Simulation summary

PET-MAD-S 1.6 (machine-learned potential) predicts that HgBeS2 (P4/mmm) has an atomic volume of 17.5 Å³/atom.

GGA-PBEsol gives KBe2BO3F2 (R32) an electron band mass of 0.58 m_0.

GGA-PBEsol predicts that Cu2AgPt (R-3m) has a bulk resistivity × MFP, basal plane of 7.496 10⁻¹⁶ Ω m² and a ρλ figure of merit for c-axis transport of 11.57 10⁻¹⁶ Ω m².

Experimentally, LuLaO3 (Pnma) has an optical gap of 5.6 eV (at an unstated temperature, on a single crystal). revPBE gives LuLaO3 (P21/m) a calculated min. direct gap of 4.266 eV.

Measurements on unstrained Si3N4 (beta, P63/m) find a highest zone-centre phonon of 1045 cm⁻¹ (ceramic, 300 K, micro-Raman). GGA-PBEsol gives beta-Si3N4 (-2.4% biaxial strain in the (0001) plane) (remark: without LO-TO splitting) a highest optical phonon frequency at Γ of 1076 1/cm.

GGA-PBEsol predicts that AlPtRhFe (Pmmm) has a magnetization M of 0.94 μB per atom.

GGA-PBE gives NiAl (P-6m2) (on the lattice of NiPt) a magnetization M of 0.00 μB per atom.

LDA gives AlIn5As6 (P3m1) (-2.25% biaxial strain in the (0001) plane) (remark: doubtful) a strain energy of 11.26 meV atom⁻¹.

PBE+D3(BJ) gives SnZnO2 (P4mm) (remark: doubtful: the cell is unstable against strain in DFT) a stiffness matrix element C11 of 90.80 GPa, a stiffness matrix element C12 of 84.12 GPa, a stiffness matrix element C13 of 9.74 GPa, a stiffness matrix element C33 of 20.45 GPa and a stiffness matrix element C44 of -5.16 GPa.

MACE-MPA-0 (machine-learned potential) gives defect chalcopyrite Ga2HgS4 (+1% biaxial strain in the (001) plane) a strain energy of 0.615 meV atom⁻¹ and a mean in-plane normal stress in the tension-positive convention of 0.404 GPa.

GGA-PBEsol predicts that NbScSr2O6 (Pmm2) has a lowest zone-center optical phonon frequency (negative if imaginary) of -106.8 1/cm.

GGA-PBE predicts that BiSnF (P3m1) (remark: doubtful) has an average Fermi velocity of 6.741 10⁵ m/s.

r²SCAN+D3(BJ) predicts that CdCl2 (R-3m) (+4.5% shear strain between [1-100] and [0001]) has a mean nearest-neighbour (NN) spacing of 2.635 Å, a min. Cd–1NN distance of 2.635 Å and a longest center-to-vertex distance in the Cd coordination polyhedron of 2.645 Å.

GGA-PBEsol gives Ni8GeSi3 (Imm2) an atomic volume of 10.8 Å³/atom.

GGA-PBE predicts that NbP (I41md) has a lowest zone-center optical phonon frequency (negative if imaginary) of 179.2 1/cm.

GGA-PBEsol gives NbPO5 (P4/nmm) a calculated min. direct gap of 3.583 eV.

GGA-PBE gives MnLi2SiO4 (Fmm2) (-1% biaxial strain in the (100) plane) a maximum atom-resolved spin moment of 4.743 μB.

GGA-PBE predicts that Nb2Ta2ZrN5 (R3m) (remark: doubtful) has an electronic DOS in a window of about ±0.2 eV centered on the Fermi energy of 0.457 states/eV per atom.

MACE-MPA-0 (machine-learned potential) predicts that Au2AgSn3 (P-3m1) has a bulk modulus B of 62 GPa.

GGA-PBEsol predicts that Ag2SiO3 (Pmmn) (remark: doubtful) has an electronic DOS in a window of about ±0.4 eV centered on the Fermi energy of 0.075 states/eV per atom.

LDA predicts that GaInNAs (Cm) has a bulk modulus B of 78 GPa.

GGA-PBE predicts that CoMn3Si4 (R3) (-1% uniaxial strain along [0001]) has a magnetization M of 0.23 μB per atom.

LDA gives Ta2Se5 (Pbam) an atomic volume of 26.9 Å³/atom.

GGA-PBEsol gives Mo3NbTi2 (Cmmm) an electronic DOS in a window of about ±0.2 eV centered on the Fermi energy of 1.073 states/eV per atom.

GGA-PBEsol predicts that HfTiV2N4 (P2/m) (+3% biaxial strain in the (001) plane) has a longest center-to-vertex distance in the V coordination polyhedron of 2.130 Å and a strain along the (001) plane normal of -2.417 %.

PBE+U gives SrScFeO4 (P212121) a maximum atom-resolved spin moment of 4.180 μB.

GFN1-xTB (tight binding) predicts that Cu4Cl3Br (P4/mmm) has a calculated min. direct gap of 0.447 eV.

LDA gives BiReO4 (Cmcm) a formation energy of -1.81 eV atom⁻¹.

MACE-MPA-0 (machine-learned potential) predicts that Hf4MoN5 (R-3m) has an atomic volume of 11.5 Å³/atom.

HSE06@PBE predicts that GaInPAs (Cm) (-2.25% biaxial strain in the (001) plane) has a calculated min. direct gap of 0.861 eV.

LDA+U gives Ge3TiO8 (C2/m) (on the lattice of Ge3SiO8) an electron band mass of 1.30 m_0.

r²SCAN predicts that Zr2SrBaO6 (Pmm2) (-1.5% uniaxial strain along [010], other dimensions held) (remark: doubtful) has a hole effective mass (harmonic mean over directions) of 1.361 m_0.